DFT results

VWRhPt (space group Pmmm) / HSE06 / cell volume per atom 14.1 Å³/atom
L12 Pt3In / LDA / density of states N(E) averaged over approximately E_F ± 0.4 eV 0.657 states/eV per atom
NbMo2CN2 (space group Amm2) / PBEsol / frequency of the lowest Γ-point optical mode (negative values denote imaginary frequencies) 183.5 cm-1 / λ_ep 0.299 / electronic mean free path ℓ at 300 K 10.28 nm
CsZnP (space group P6_3/mmc) / HSE06 / lattice parameter along the a axis 4.130 Å / b lattice parameter 7.155 Å / lattice constant c 11.67 Å / mass density 4.417 g/cm3 / average nearest-neighbour interatomic distance 2.845 Å / mean separation ⟨d⟩ between phosphorus and its 3 closest neighbors 2.385 Å
15R-SiC, uniaxial strain ε = +1.6% along [11-20] / revPBE0 / frequency of the lowest Γ-point optical mode (negative values denote imaginary frequencies) 168.4 cm-1
Ti4Co2Al3Ga3 (space group I4/mmm) / HSE06 (remark: doubtful) / cell volume per atom 14.5 Å³/atom
Ta2Zr2GeSi (space group P4mm), constrained to the Ta2V2GeSi lattice / optB88-vdW / density of states N(E) averaged over approximately E_F ± 0.2 eV 0.532 states/eV per atom
Sb6S3Se2Te4 (space group Cm) / LDA (remark: doubtful: it includes the strain energy of another functional's geometry) / E_f -0.16 eV atom⁻¹
RuW2N3 (space group R32) / PBEsol+DMFT / largest persistent d-electron local moment in the paramagnet 0.148 μ_B / largest instantaneous d-shell moment m_inst 1.590 μ_B / quasiparticle mass enhancement 1.085
CsCl-type CsI (space group Pm-3m), at 1 GPa / SCAN / cell volume per atom 45.6 Å³/atom; vs measured: CsI (Pm-3m) at ambient pressure: volume = 47.62 Å³/atom (diffraction)
NbSnPtS6 (space group P3m1) / r2SCAN+D3(BJ) / mass density 5.407 g/cm3 / average nearest-neighbour interatomic distance 2.474 Å / lattice parameter along the a axis 3.529 Å / lattice constant c 17.06 Å / mean Nb-site bond distance (CN = 6) 2.505 Å
TaFeNiGa (space group I-4m2) / HISS / computed band gap 0.00 eV
La2Pt4ZnAg3 (space group C222), +1% biaxial strain in the (100) plane / SevenNet-l3i5 (machine-learned potential) (remark: without LO-TO splitting) / highest-frequency Γ mode without LO–TO splitting 169 cm-1
BeCdZn2Te4 (space group P-4m2) / mBJ / computed minimum vertical band gap 2.366 eV
TaAgCu2 (space group Fm-3m) / PBEsol / bulk modulus B 186 GPa
Sr2OBr2 (space group Ibam) / SevenNet-l3i5+D3(BJ) (machine-learned potential) / elastic-constant Debye temperature T_D 169.1 K
half-Heusler VCoSn (space group F-43m) / r2SCAN / directional harmonic mean hole mass ⟨1/m_h*⟩⁻¹ 1.469 m_e / isotropic shear modulus μ (Hill approximation) 63.66 GPa / Hill Young's modulus E_H 169.0 GPa / elastic stiffness constant C11 284.6 GPa / elastic stiffness constant C12 102.4 GPa
CaPd3B (space group P4mm) / HSEsol / density of states N(E) averaged over approximately E_F ± 0.2 eV 0.345 states/eV per atom
CrZnAl2 (space group I-4m2) / PBEsol / density of states N(E) averaged over approximately E_F ± 0.2 eV 0.267 states/eV per atom / Fermi velocity averaged over the Fermi surface 1.669 10⁵ m/s / isotropic shear modulus μ (Hill approximation) 90.09 GPa / Hill Young's modulus E_H 221.9 GPa / elastic stiffness constant C11 213.1 GPa / elastic stiffness constant C12 138.4 GPa
MgZnSe2 (space group R3m), +3% biaxial strain in the (0001) plane, other dimensions held / r2SCAN / average nearest-neighbour interatomic distance 2.524 Å / minimum first-shell coordination distance d_min of Mg 2.584 Å / longest Mg bond length in the first coordination shell 2.610 Å
CdSnZn2Te4 (space group I-4), uniaxial strain ε = +1.5% along [001] / HSE06 (remark: without LO-TO splitting) / highest-frequency Γ mode without LO–TO splitting 167 cm-1
V4CN (space group C2/m) / PBEsol / ρ(300 K) 17.5 uOhm cm
Pb2SnSe2Te (space group P-3m1), +3% biaxial strain in the (10-10) plane / PBEsol / cell volume per atom 30.2 Å³/atom
TiGaAl (space group P-6m2), constrained to the ScGaAl lattice / PBEsol / resistivity–mean free path product in the basal plane 20.31 10⁻¹⁶ Ω m² / ρ_0 × λ (∥ c) 7.429 10⁻¹⁶ Ω m²
Rb2CrH5 (space group P4/mmm) / PBEsol (remark: not the ground state) / net magnetic moment μ 0.38 μ_B/atom
SnPb3S3Se (space group Pmmm) / PET-OMAD-S (machine-learned potential) (remark: without LO-TO splitting) / highest-frequency Γ mode without LO–TO splitting 193 cm-1
TiCu2 (space group P4/nmm) / LDA (VWN) / density of states N(E) averaged over approximately E_F ± 0.2 eV 0.510 states/eV per atom
Ru2CoAl3 (space group P4/mmm) / PBEsol / bulk modulus B 208 GPa
magnesite (MgCO3) (space group R-3c), -0.75% isotropic strain within the (0001) plane / PBEsol / average electron effective mass 1.18 m_e
ScSbO4 (space group P2_1/c) / GW (G0W0 from HSE06) / computed band gap 4.90 eV
KIF2 (space group P6_3/mmc), +1.5% isotropic strain within the (10-10) plane / LDA+SOC / strain-induced change in total energy 1.137 meV atom⁻¹ / avg. in-plane stress (+ = tension) 0.511 GPa
AlGa3SnSb2Te (space group Cm) / r2SCAN / mean separation ⟨d⟩ between gallium and its 4 closest neighbors 2.679 Å / mean separation ⟨d⟩ between aluminum and its 4 closest neighbors 2.679 Å